Computed values

Task: estimate the WC result for silica (I-4m2, #119) ((100) plane strained biaxially by +1.5%, remaining dimensions unchanged).
Answer: electron band mass 0.82 mₑ
Measurements on SiO2 (amorphous) find an electron mass of 0.5 m_e (film, tunnelling effective mass, thermally grown thin oxide, Fowler-Nordheim tunnelling).

Q: What does PET-MAD-S 1.6 (machine-learned potential) give for ScInN2 (P3m1, #156) (remark: without LO-TO splitting)?
A: The ω_max(Γ) is 557 cm-1.

Q: What does r2SCAN+rVV10 give for a 2D sheet of titanium trichloride?
A: The electron affinity χ is 5.1 eV.

Task: estimate the r2SCAN result for TiWC (P3m1).
Answer: near-Fermi-level density of states (DOS, window half-width ≈ 0.2 eV) 0.243 states/eV per atom, Fermi velocity averaged over the Fermi surface 2.363 10⁵ m/s, Voigt–Reuss–Hill shear modulus 130.9 GPa, E_Hill 335.8 GPa, elastic tensor component C11 471.8 GPa and elastic tensor component C12 174.2 GPa

Q: What does vdW-DF-C09 give for CdCl2-type nickel chloride ((0001) plane strained biaxially by -3%, remaining dimensions unchanged) (remark: without LO-TO splitting)?
A: The ω_max(Γ) is 287 cm-1.

Q: What does RPBE give for beta-Li2SO4 (P21/c)?
A: The atomic volume is 13 Å³/atom.
Measurements on Li2SO4 (P21/c) find a volume of 11.70 Å³/atom (diffraction).

Q: What does HSEsol give for vanadium oxytrifluoride (P41, #76)?
A: The theoretical E_g (direct) is 4.963 eV.

Q: What does PET-MAD-S 1.6 (machine-learned potential) give for NaAgCl2 (P4/mmm)?
A: The enthalpy of formation is -1.4 eV/atom.

Task: estimate the r2SCAN+D3(BJ) result for NaKO (F-43m) (remark: doubtful).
Answer: reciprocal of the direction-averaged inverse hole effective mass 4.367 mₑ

Task: estimate the PET-MAD-S 1.6 (machine-learned potential) result for Sr2TiNbO6 (P4/mmm, #123).
Answer: atomic volume 13 Å³/atom

Task: estimate the GW (G0W0@PBE) result for SrS (Fm-3m) (on the lattice of SrSe).
Answer: theoretical E_g (direct) 4.337 eV
As measured, unstrained SrS (NaCl type, Fm-3m) has a smallest direct gap of 4.83 eV (single crystal, 2 K, direct gap at X point).

Q: What does PBE give for Sn4GeSi3 (Pm, #6)?
A: The distance from silicon to the closest atom in its first coordination shell is 2.441 Å and the longest center-to-vertex distance in the Si coordination polyhedron is 2.736 Å.

Task: estimate the HSE06@PBE result for Ga2SeS (P63mc) (+0.75% biaxial strain in the (0001) plane).
Answer: theoretical E_g 1.8 eV

Task: estimate the PBE result for Ta2V3CN4 (P3m1, #156).
Answer: enthalpy of formation -0.9 eV/atom

Task: estimate the PET-MAD-S 1.6 (machine-learned potential) result for ZrSe2 (P42/nmc).
Answer: atomic volume 25 Å³/atom

Q: What does LAK give for LaOs3Si2 (P6/mmm, #191) (remark: doubtful)?
A: The near-Fermi-level density of states (DOS, window half-width ≈ 0.2 eV) is 0.753 states/eV per atom.